First-principles data

## Li3NpO5 (C2/m)
DFT-HSE06 results
theoretical band gap: 2.84 eV

## (011) orthorhombic SnAuBa surface (Imm2)
DFT-r2SCAN results
surface energy σ: 0.48 J m-2

## CsBa2Ag6 (P6/mmm)
DFT-r2SCAN results
V/N: 31.7 Å³/atom

## Cs6LaSc(AsO4)4 (P-3m1)
DFT-HSE06 results
theoretical E_g^dir: 5.68 eV

## cubic Rb2GeCl6 (Fm-3m)
DFT-HSE06 results
theoretical E_g^dir: 3.24 eV

## ErBiGeO5 (Pbca)
DFT-r2SCAN results
remark: 4f moments left out
total magnetic moment per atom: 0.00 μ_B/atom

## B2 TlBr
r²SCAN+rVV10 results
mass density: 7.68 g/cm^3
energy relative to competing phases: -204 meV atom⁻¹
E_coh: 2.87 eV atom⁻¹
expt.: density = 7.5 g/cm³ (cubic), cohesive energy = 2.4 eV per atom

## CuI:Se ([Se] = 10^18.5 cm⁻³, growth temperature 350 °C, anion share 0.75)
VASP (PBEsol with hybrid band edges) results
log10 hole carrier concentration (cm-3): 19.12
log10 dopant solubility [cm^-3]: 17.59
μ − μ_sat: 0.0573 eV

## distorted 1T-NbTe2
r²SCAN+D4 results
theoretical band gap: 0.00 eV
expt.: band gap = 0 eV (a metal, no gap)

## tetragonal ThOTe (P4/nmm)
DFT-r2SCAN results
mass density: 8.52 g/cm^3
energy relative to competing phases: -92 meV atom⁻¹
E_coh: 6.57 eV atom⁻¹
expt.: density = 9.72 g/cm³ (PbFCl type, X-ray density, X-ray diffraction)

## tetragonal Al4Ba (I4/mmm)
DFT-PBE results
enthalpy of formation: -0.25 eV atom⁻¹
expt.: formation enthalpy = -28 kcal/mol (298 K)

## (111) orthorhombic AlSbO4 surface (P21212)
r²SCAN+rVV10 results
remark: may be polar
surface energy σ: 1.96 J m-2